CsAlBP2O8(OH) (P21/c): calculated and measured properties

Volume: expt.: 12.25 Å³/atom (295 K, diffraction) | calculated: r²SCAN 12.4 Å³/atom